{"formula": "PtGa", "sg": "Pm-3m", "xc": "PBEsol", "volume per atom [Å³ per atom]": 15}
{"formula": "ordered HgSn₀.₅Ge₀.₅Sb₁.₅P₀.₅", "sg": "P1, #1", "xc": "PET-MAD-S 1.6 (machine-learned potential)", "remark": "without LO-TO splitting", "highest-frequency Γ mode without LO–TO splitting [1/cm]": 322}
{"formula": "Ga₂ZnCu₉", "sg": "P4/mmm, #123", "xc": "PBEsol", "ΔH_f [eV/atom]": -0.1}
{"formula": "ordered GaSb₀.₆As₀.₄", "sg": "C2, #5", "xc": "LDA", "volume per atom [Å³ per atom]": 25}
{"formula": "C₅₂H₃₂N₆", "sg": "P1̄, #2", "case": "external pressure of 1 GPa", "expt.": "C52H32N6 (P-1) at ambient pressure: volume 10.63 Å³/atom (295 K, diffraction)", "xc": "LDA", "remark": "doubtful: the cell isn't fully relaxed", "volume per atom [Å³ per atom]": 9}
{"formula": "Zn₃S₂Se", "sg": "P6₃mc, #186", "case": "external pressure of 6 GPa", "xc": "PBEsol", "unit-cell edge length a [Å]": 3.755, "c [Å]": 18.57, "ρ [g/cm3]": 4.968, "average nearest-neighbor distance [Å]": 2.286, "minimum distance from S to its nearest neighbors [Å]": 2.262, "maximum first-shell bond length around sulfur [Å]": 2.287}
{"formula": "Al₉VMg₃Si₅", "sg": "P6̄2m, #189", "xc": "PBE", "maximum local spin moment [Bohr magnetons]": 0.000}
{"formula": "Ag3Mn3VS8", "sg": "R-3m", "case": "on the lattice of Ag3Mn3VSe8", "xc": "LDA", "density of electronic states g(E) within roughly 0.4 eV on either side of the Fermi level [states/eV per atom]": 0.389, "DOS spin polarization near E_F [%]": 89.77, "maximum local spin moment [Bohr magnetons]": 4.062}
{"formula": "ordered CdS₀.₂₅Se₀.₇₅", "sg": "P3m1, #156", "xc": "PBEsol", "bulk modulus B_0 [GPa]": 54}
{"formula": "Bi₃Mg₄K", "sg": "R3̄m, #166", "xc": "HSEsol", "calculated energy gap [eV]": 0.4}
{"formula": "CrBaF₆", "sg": "R3̄m, #166", "case": "ferromagnetic order", "xc": "HSEsol", "magnetic moment [μB per atom]": 0.2}
{"formula": "Cu₄Zn₂Pt", "sg": "R3m, #160", "xc": "r²SCAN", "volume per atom [Å³ per atom]": 13}
{"formula": "C6H6N2OS2", "sg": "P21", "xc": "DD-PBE0", "calculated energy gap [eV]": 3.8}
{"formula": "GaLiLa", "sg": "P6₃/mmc, #194", "xc": "PBEsol", "volume per atom [Å³ per atom]": 22}
{"formula": "Nb₂Se₅", "sg": "Pmmn, #59", "xc": "r²SCAN+rVV10", "ΔH_f [eV/atom]": -0.6}
{"formula": "LuHfN2", "sg": "R-3m", "xc": "PET-OMat-S (machine-learned potential)", "bulk modulus B_0 [GPa]": 215}